When NaC9H7O7 [P-1] is calculated with PET-OMAD-S (machine-learned potential), the cell volume per atom is 10 Å^3/atom. When NaC9H7O7 (P-1) is measured, the volume is 10.08 Å³/atom (296 K, diffraction).

We ran MS2 on RhCo3 [P-6m2] and found that its mean carrier speed at the Fermi energy is 3.183 10⁵ m/s, its near-EF spin polarization is -25.47 % and its largest local spin magnetic moment μ_spin is 1.912 Bohr magnetons.

When PbCdSe2 [C2/m] is calculated with PET-MAD-S 1.6 (machine-learned potential), the K0 is 54 GPa.

We ran PET-OMat-S (machine-learned potential) on Zr4Ni7Ge6 [Im-3m] and found that its cell volume per atom is 15 Å^3/atom.

We ran MS2 on CuAu-type copper indium sulfide (+0.5% uniaxial strain along [110]) and found that its calculated minimum direct energy gap is 0.154 eV. When unstrained CuInS2 (I-42d) is measured, the band gap is 1.5 eV (optical absorption and thermoreflectance).

We ran MACE-MPA-0 (machine-learned potential) on KTaSe2 [P6_3/mmc] and found that its C44 is 29.35 GPa, its Poisson's ratio νH in the Hill approximation is 0.257, its aggregate compressional wave velocity VP is 3.949 km/s, its polycrystalline transverse sound velocity is 2.260 km/s and its elastic Debye temperature θD is 262.8 K.

When PdAg3Au3In5 [P3m1] is calculated with r2SCAN, the density of states within about 0.4 eV of the Fermi energy is 0.367 states/eV per atom.

We ran PBEsol on anosovite-type tantalum(V) nitride (+1% biaxial strain in the (100) plane) and found that its cell volume per atom is 13 Å^3/atom. In experiments on unstrained Ta3N5 (Cmcm), the volume is 12.73 Å³/atom (diffraction).